Within r2SCAN, InCuY [P-62m] is found to have a mean atomic volume of 20.9 Å³ per atom.

AlCu2Ti [Fm-3m] was studied in r2SCAN, where its mean atomic volume equals 13.4 Å³ per atom. As measured, AlCu2Ti (Fm-3m) has a volume of 13.66 Å³/atom (diffraction).

tetragonal tungstic oxide [P4/ncc] was studied in PBEsol, where its mean atomic volume equals 13.6 Å³ per atom. In the lab, WO3 (P4/ncc) shows a volume of 13.74 Å³/atom (diffraction).

Within SCAN+rVV10, pyrochlore yttrium hafnate [Fd-3m] is found to have a mean atomic volume of 12.8 Å³ per atom.